Ti₂₀Ge₉Sb₃ (space group #6) / r²SCAN / magnetic moment per atom: 0.00 Bohr magnetons per atom
Sc₄NbN₅ (space group #87) / r2SCAN, for the best-conducting or the mean polarisation / lowest plasmon excitation energy (polarization-averaged or polarized along the best-conducting direction): 1.97 eV
MgSc₄Ti₁₁N₁₇ (space group #1) / r²SCAN / V/N: 10.1 Å^3/atom
SnGe₂I₆ (space group #148) / r2SCAN+rVV10 / shear modulus G: 9 GPa / E-modulus: 24 GPa
Rb3Au4 (space group Cmcm) / r2SCAN+rVV10 / V/N: 30.4 Å^3/atom
TiVC₂ (space group #141), (100)-oriented surface / GGA-PBEsol / electron work function: 4.06 eV
Fe₅RuBe₄Si₆ (space group #139) / r2SCAN with spin-orbit coupling / signed inversion gap at the r2SCAN level (positive if normal, negative if inverted): -0.10 eV
rock-salt ScS (space group Fm-3m) / anisotropic Eliashberg theory in r2SCAN / r2SCAN superconducting critical temperature from the anisotropic Eliashberg equations: 9.2 K; vs experiment: superconducting temperature = 4.8 K (by specific heat, on a polycrystal)
PdO (space group #131), temperature: 300 / Boltzmann equation in PET-MAD, on a structure that the potential relaxed and DFT didn't / mean lattice thermal conductivity κL at 300 K (BTE, machine learning potential): 73.55 W/(m K) / lattice thermal conductivity (LTC) along the highest-LTC direction, MLFF-based BTE, 300 K: 79.65 W/(m K) / phonon thermal conductivity κph in the direction where it is lowest, from the Boltzmann equation with an ML potential at 300 K: 70.49 W/(m K) / κL,max/κL,min at 300 K (MLIP, BTE): 1.13 / MLIP-BTE average κ_lat at 300 K with no isotope scattering: 86.55 W/(m K) / average phonon linewidth-to-frequency ratio at 300 K from the Boltzmann transport equation with a machine-learned interatomic potential: 0.35 %
GeSi₁₅C₁₆ (space group #111), temperature: 300, carriers: electrons, doping: 19 / AMSET in r2SCAN / Seebeck coefficient calculated with AMSET at 300 K and an electron concentration of 10¹⁹ cm⁻³: -253 μV K⁻¹
GdAgTi₂O₆ (space group #26) / r²SCAN / ρ: 6.67 g/cm³ / energy relative to competing phases: 1 meV per atom / atomisation energy per atom: 6.33 eV per atom
Li2InAl (space group R-3m) / r²SCAN / V/N: 17.8 Å^3/atom
Pb2Ga4SiO10 (space group Fdd2) / r²SCAN / ΔHf: -2.01 eV per atom
W₂OsN (space group #187), (0001)-oriented surface / r²SCAN / specific surface energy: 2.14 J/m^2
MgZr₃CN₃ (space group #221) / r²SCAN / magnetic moment per atom: 0.00 Bohr magnetons per atom
YTaRhIrSb2 (space group I212121) / Meep, on r2SCAN with the gap of HSE06 / wire-grid polarizer extinction ratio at 365 nm: 50.3 dB / WGP transmission T (λ = 365 nm): 59 %
Rb₄RuF₆ (space group #167) / r²SCAN / V/N: 18.9 Å^3/atom
CsGaBi₂Sb₂ (space group #62) / HSE / calculated smallest direct gap: 0.57 eV
Ag3InGa2Se6 (space group I-4) / r2SCAN+rVV10 / bulk modulus K: 57 GPa
Pd6ThO8 (space group Fm-3m), gap: HSE06, wavelength: 248, period: 100, width: 30, height: 150 / Meep, on r2SCAN with the gap of HSE06 / wire-grid polarizer extinction ratio at 248 nm: 19.7 dB / WGP transmission T (λ = 248 nm): 44 %
SrRhAl4Si2 (space group P4/mmm) / r2SCAN, with independent particles / extinction coefficient k of the film at 365 nm: 2.72 / n_film(365 nm): 2.12
BeZnSn₂As₄ (space group #82) / r²SCAN / bulk modulus K: 65 GPa
Bi₄MoTeO₁₂ (space group #4) / r2SCAN, an upper bound / potential well depth ΔE of the polar state: 3.1 meV per atom / polarization switching barrier: 3.1 meV per atom
Cd2ZnBe7Te10 (space group P-4m2) / r2SCAN+rVV10 / ΔHf: -0.44 eV per atom